Crystal; Symmetry; System; Theory; Remark; Result; experimental value
Sc3AlO6; #146; -; PW91; -; calculated smallest direct gap 4.409 eV; -
CsFe2P6O18; Cm; -; PBE+U; -; volume 15.8 Å³ per atom; -
YInN2; #166; -; PET-MAD-S 1.6 (machine-learned potential); -; volume 13.5 Å³ per atom; -
NbWMo2Se8; #44; (010)-plane biaxial strain: +0.75%; PBE+D3(BJ); -; "energy relative to the unstrained cell 1.413 meV/atom; mean in-plane stress, positive in tension 1.592 GPa"; -
HfZr3O8; #21; biaxially strained by +2.25% in the (001) plane, cell otherwise fixed; r2SCAN meta-GGA; doubtful; hole mass (harmonic mean over directions) 1.290 m_e; -
Na3Cl2I; #164; -; GW (G₀W₀@LDA); -; calculated band gap 5.01 eV; -
CoNi3; #139; ε_[001] = +1%, uniaxial; DFT (PBEsol); -; calculated band gap 0.00 eV; -
Pb2ZnTe3; #139; at 0.5 GPa; r2SCAN meta-GGA; -; volume 31.3 Å³ per atom; -
wurtzite indium monoantimonide; #186; -; r²SCAN+SOC; -; "shear modulus (Hill average) 21.90 GPa; Young's modulus (Hill average) 56.46 GPa; elastic constant C11 77.18 GPa; elastic constant C12 33.02 GPa; elastic constant C13 23.08 GPa; elastic constant C33 88.61 GPa"; "InSb (F-43m): shear modulus 22.1 GPa (isotropic average of measured elastic constants); InSb (zincblende, F-43m): Young's modulus 61.9 GPa (isotropic polycrystal average)"
Zn3S2Te; P3m1; -; PET-OMAD-S (machine-learned potential); -; formation energy -0.62 eV per atom; -
2H-BaMnO3; P63/mmc; -1% biaxial strain in the (10-10) plane; DFT (PBEsol); not the ground state; "lattice constant c 4.804 Å; density 5.990 g/cm³; mean distance to the nearest neighbour 2.080 Å; shortest distance from Mn to its first shell of neighbours 1.896 Å; longest distance from Mn to its first shell of neighbours 1.897 Å; strain normal to the (10-10) plane 0.568 %"; "unstrained BaMnO3 (hexagonal, P63/mmc): a = 5.699, c = 4.815 Å; unstrained BaMnO3 (β, hexagonal, P63/mmc): density 6.11 g/cm³ (X-ray density)"
NaLaZr2O6; Cm; -; r2SCAN meta-GGA; -; calculated band gap 3.99 eV; -
Ca2Pb3Sn3; #115; (001)-plane biaxial strain: +1.5%; revPBE; doubtful; density of states within about 0.2 eV of the Fermi level 0.438 states/eV per atom; -
BaAg2SnS4; I222; -; r2SCAN meta-GGA; -; longest distance from S to its first shell of neighbours 2.460 Å; -
Al2GaP2As; #156; +2% strain along the [11-20] axis, no transverse cell relaxation; DFT (PBE); -; "energy relative to the unstrained cell 3.721 meV/atom; uniaxial stress, positive in tension 2.767 GPa"; -
SnSiO4; #5; biaxially strained by +2.4% in the (010) plane, cell otherwise fixed; DFT (PBEsol); -; calculated smallest direct gap 2.298 eV; -
Ni4AlAs3; P-6m2; -0.5% uniaxial strain along [0001]; DFT (PBE); -; density of states within about 0.2 eV of the Fermi level 0.551 states/eV per atom; -
Al4PAs2Sb; #25; (001)-plane biaxial strain: +2%; DFT (PBEsol); -; calculated smallest direct gap 0.718 eV; -
AuBi2; #191; -; DFT (PBE); -; "density of states within about 0.2 eV of the Fermi level 0.495 states/eV per atom; mean Fermi velocity 9.325 10⁵ m/s"; -
Cs2Ni2Cl3I3; #8; -; DFT (PBE); -; net magnetic moment 0.40 μB per atom; -
calcite-type titanium(III) borate; -; -; r2SCAN meta-GGA; -; "density 3.777 g/cm³; mean distance to the nearest neighbour 1.518 Å; lattice constant a 4.679 Å; lattice constant c 14.84 Å; mean distance from the Ti site to its 6 nearest neighbours 2.067 Å"; a = 4.672, c = 14.949 Å (diffraction)
MgCd2Se3; #4; ε_[010] = -0.5%, uniaxial; DFT (PBEsol); doubtful: it relaxed to a cell whose proportions differ from the given one's by over 8%; volume 27.4 Å³ per atom; -
Sn2SeTe; #166; -; DFT (PBE); -; "density 6.092 g/cm³; mean distance to the nearest neighbour 3.083 Å; lattice constant a 4.410 Å; lattice constant c 21.56 Å; mean distance from the Sn site to its 6 nearest neighbours 3.118 Å"; -
Nb2MoRu3Si3; #38; -; PET-OMAD-S (machine-learned potential); -; formation energy -0.63 eV per atom; -
BaCaSn2O6; #44; -; rigid-ion Morse (force field); -; volume 13.4 Å³ per atom; -
2H-gallium(III) antimonide; -; -; DFT (PBEsol); -; formation energy -0.11 eV per atom; GaSb (F-43m): formation enthalpy -41.9 kJ/mol
GeBi2Te4; -; two-dimensional crystal, in-plane uniaxial ε = -0.5%, ⊥ shortest lattice translation; DFT (PBE); doubtful; ionization potential 4.61 eV; -
Cd2HgZnS4; #156; (0001)-plane biaxial strain: -0.8%; Stillinger-Weber (force field); -; volume 23.3 Å³ per atom; -
Ga2TeSe; -; two-dimensional crystal, +2% uniaxial strain along the shortest lattice vector; HSE06@PBE; doubtful; ionization potential 5.98 eV; -
CoNiSi4; #166; ε_[0001] = -0.8%, uniaxial; r2SCAN meta-GGA; -; calculated band gap 0.00 eV; -
K2AuAs; #63; (001)-plane biaxial strain: -1%; GLLB-SC; doubtful; hole mass (harmonic mean over directions) 1.970 m_e; -
HfZrCN; #160; -; DFT (PBE); -; "density of states within about 0.2 eV of the Fermi level 0.234 states/eV per atom; mean Fermi velocity 8.676 10⁵ m/s"; -